garnet-type Ca3In2Si3O12: calculated and measured properties

Volume. Measurements give 11.74 Å³/atom (diffraction). Calculations give 11.72 Å³/atom with r2SCAN, 11.64 Å³/atom with r²SCANh and 11.75 Å³/atom with HSE06.